Simulation summary

When the trigonal NaSbTe2 (11-20) surface [P3m1, no. 156] (15.6 Å thick film) is calculated with r²SCAN (remark: doubtful: the cells may differ in a second way, such as a distortion that only some of them made, so their differences needn't come from the stated change), the calculated smallest valence-to-conduction band gap at the same k-point is 1.105 eV. Measurements on bulk NaSbTe2 (alloy, Fm-3m) find a band gap of 0.47 eV.
We ran r²SCAN on a (100) slab of rutile (TiO2) (6.9 Å thick film) and found that its valence band maximum below the vacuum level is 8.13 eV. When TiO2 (P42/mnm) is measured, the ionisation energy is 7.36 eV (single crystal, (001) face, photoelectron spectroscopy).